Calculated properties

HgIn4SeTe2 in P2/m (at 2 GPa) was studied in PBEsol (remark: without LO-TO splitting), where its highest zone-center phonon equals 137 cm-1.
Within r2SCAN, double perovskite WCa3O6 ((100) in-plane biaxial strain of -1.2%) is found to have a calculated band gap of 3.6 eV. In experiments on unstrained WCa3O6 (P21/c), the band gap is 3.6 eV (powder, diffuse reflectance).